Computed values

face-centered cubic Zr, (111) surface, 10.3 Å thin film by PET-MAD-S 1.6 (machine-learned potential) -> surface energy 1.7 J/m² [experiment: Zr (α (hcp), P63/mmc): mean surface energy 1.9 J/m²]
PdNiSi (P31m), Sb atom occupying a Si lattice site (Sb_Si) (next to 6 Ni and 3 Pd), on 1 of 9 sublattice sites by r2SCAN -> lattice constant a 6.126 Å, lattice constant c 3.565 Å, mean distance from the doped site to its 9 nearest neighbours 2.503 Å, change in volume per atom 3.319 %
BiInSe3 (P21/m), nanosheet, layer number N = 1 by PBEsol+D3 -> electron affinity 5.1 eV
stishovite (SiO2) (P42/mnm) by r2SCAN -> volume 8 Å³ per atom [experiment: volume 7.77 Å³/atom (diffraction)]
Heusler Ru2TiSn (Fm-3m), (110) surface, 8.8 Å thin film by r2SCAN (remark: doubtful) -> density of states within about 0.2 eV of the Fermi level 0.499 states/eV per atom
ScAlN2 (P4/mmm) by PBEsol -> volume 10 Å³ per atom
NbSSe (P63mc), sheet, 3 layers by r2SCAN (remark: doubtful: it includes the strain energy of another functional's geometry) -> cleavage energy 0.0 J/m²
GeSiO4 (Cmmm), (010) surface, 12.4 Å film by r2SCAN -> computed smallest direct gap 2.646 eV
Ga4P3As (R-3m), neutral Ga vacancy (V_Ga) (next to 1 Ga and 3 P), 32-atom host supercell by TASK (remark: doubtful: the moment doesn't fit the electron count, so bands are partly filled on this k-mesh) -> computed gap between filled and empty levels 0.000 eV
Ga2Al2GeO8 (C2/m), (001) surface, 15.2 Å film by MS2 -> ionization potential 6.9 eV
SiGe (I-4m2), neutral Si vacancy (V_Si) (next to 4 Si), biaxially strained by -0.8% in the (001) plane, cell of 30 atoms by PBEsol -> computed gap between filled and empty levels 0.000 eV
Pb2SnGeCl8 (P2/m) by PET-OMat-S (machine-learned potential) -> highest zone-centre vibration of the computed cell 204.0 cm⁻¹